Calculated properties

1. Nb2CuZn3 (space group P63/mmc): vdW-DF-cx (remark: doubtful: it includes the strain energy of another functional's geometry) formation energy -0.11 eV atom⁻¹
2. Cs2PtF6 (space group Fm-3m), (110) surface, 9.5 Å film: vdW-DF-C09 (remark: doubtful: it includes the strain energy of another functional's geometry) γ_surf 0.30 J/m2
3. Co3PtCu3 (space group R3m): MACE-MPA-0 (machine-learned potential) formation energy 0.12 eV atom⁻¹
4. TaCoAl₂ (space group P4/mmm): r²SCAN lattice parameter a 2.841 angstrom, c-axis lattice parameter 6.850 angstrom
5. WMo2O8 (space group P-3m1), sheet, 1 layer: r²SCAN DOS within ~0.2 eV of EF 0.247 states/eV per atom
6. Cu2CrSe4 (space group P-42m), sheet, 1 layer: rev-vdW-DF2 ionisation energy 5.05 eV
7. PbSnRu₂O₆ (space group R3), chromium-on-ruthenium substitution (site 1 of 2), on 1 of 6 sublattice sites: r²SCAN substitution energy -3.69 eV
8. Hf₃PtS₈, two-dimensional crystal: HISS theoretical widest DOS gap near the Fermi level EF 2.344 eV, theoretical ε(lowest unoccupied) − ε(highest occupied) 2.344 eV
9. ordered Mo₀.₅W₁.₅O₃ (space group R3): HSE06 theoretical electronic band gap 0.00 eV
10. gadolinium manganite (space group Pnma): PET-OMat-S (machine-learned potential) (remark: not the ground state) cell volume per atom 12.0 A^3/atom [experiment: volume = 11.59 Å³/atom (diffraction)]
11. InGaAl₂N₄(0 1 0) surface (space group C2/m), d_slab = 6.0 Å: r2SCAN+D4 γ_surf 2.43 J/m2
12. ScAl₂N₃ (space group P3m1), neutral nitrogen vacancy (site 4 of 6), 48-atom supercell, elemental reference states: LDA (remark: doubtful: it includes the strain energy of another functional's geometry) energy of formation 5.74 eV
13. Ti₂Co₄Al₃ (space group P3̄m1), tin-on-aluminum substitution (14-fold site), on 1 of 12 sublattice sites: r²SCAN (remark: doubtful) substitution energy 1.41 eV
14. 4Ha-niobium diselenide, bromine-on-selenium substitution (site 1 of 4), on 1 of 24 sublattice sites: r2SCAN+D3(BJ) lattice parameter a 3.457 angstrom, c-axis lattice parameter 25.41 angstrom, ⟨dNN⟩ (dopant site, 3-fold coordination) 2.681 angstrom, per-atom volume change ΔV/V0 0.680 %
15. Ca2Au3Ga4Al (space group P-4m2): HSE06 DOS within ~0.4 eV of EF 0.349 states/eV per atom
16. Ti₂HfCN₂ (space group P3̄m1): LDA (remark: doubtful: it includes the strain energy of another functional's geometry) formation energy -1.76 eV atom⁻¹
17. ZrMoGe(1 0 0) surface (space group Pnma), d_slab = 10.5 Å: LDA WF 3.43 eV
18. La8PtPd5 (space group I-4), Ni substituting for Pd (site 1 of 2), 1 in 10: HSE06 DOS within ~0.4 eV of EF 0.794 states/eV per atom
19. La2Ni3IrGe4 (space group P4mm): v2-sregTM DOS within ~0.4 eV of EF 0.677 states/eV per atom
20. YHfNi (space group P4/nmm), neutral Ni vacancy, 24-atom cell, from the pure elements: r²SCAN energy of formation 2.16 eV
21. CoPdNi₂(112̄0) surface (space group P6̄m2), d_slab = 3.8 Å: r²SCAN (remark: doubtful: it includes the strain energy of another functional's geometry) γ_surf 2.07 J/m2
22. ferrous pyrophosphate(0 1 0) surface (space group P2₁/c), d_slab = 4.9 Å: r²SCAN CBM depth below vacuum 3.94 eV
23. MgV₂Cl₆ (space group C2/m), neutral chlorine vacancy (next to 2 Mg and 1 V), 27-site supercell: rVV10 (remark: not the ground state) theoretical widest DOS gap near the Fermi level EF 0.649 eV, theoretical ε(lowest unoccupied) − ε(highest occupied) 0.649 eV
24. Ti3Sb (space group Pm-3n), P substituting for Sb, 1 in 8: PBEsol DOS within ~0.4 eV of EF 1.387 states/eV per atom
25. Sr3Al2Sn2 (space group Immm): HSE06 theoretical electronic band gap 0.00 eV
26. Y₂ScN₃ (space group P3̄m1): HSE06 formation energy -1.87 eV atom⁻¹
27. molybdenum oxytrichloride (space group C2), nitrogen-on-oxygen substitution, on 1 of 6 sublattice sites: HSE06 theoretical ε(lowest unoccupied) − ε(highest occupied) 1.544 eV, cell spin magnetic moment 5 Bohr magnetons, maximum atom-resolved spin moment 0.842 Bohr magnetons
28. Hf₃ZrS₇Te (space group P3m1), phosphorus-on-sulfur substitution (site 4 of 7), on 1 of 28 sublattice sites: HISS DOS within ~0.4 eV of EF 0.119 states/eV per atom
29. CoNi2Zn (space group R-3m): MACE-MPA-0 (machine-learned potential) Voigt–Reuss–Hill shear modulus 77.26 GPa, modulus of elasticity (Hill average) 201.9 GPa, elastic stiffness c11 298.3 GPa, elastic stiffness c12 116.9 GPa, elastic stiffness c13 103.3 GPa, elastic stiffness c33 320.3 GPa
30. TiFe₄Zn (space group F4̄3m), silver-on-zinc substitution, on 1 of 4 sublattice sites: optB86b-vdW (remark: doubtful) DOS within ~0.4 eV of EF 0.932 states/eV per atom, DOS spin polarization near EF -12.06 %, cell spin magnetic moment 24.23 Bohr magnetons, maximum atom-resolved spin moment 1.785 Bohr magnetons
31. LaZnSbS (space group R3̄m), hafnium-on-lanthanum substitution, on 1 of 8 sublattice sites: r²SCAN theoretical ε(lowest unoccupied) − ε(highest occupied) 0.000 eV
32. NiCu₃ (space group P4/mmm), neutral nickel vacancy, 32-site supercell: r2SCAN+rVV10 (remark: doubtful: the cells may be in different spin or electronic states, so their differences needn't come from the stated change) DOS within ~0.4 eV of EF 0.584 states/eV per atom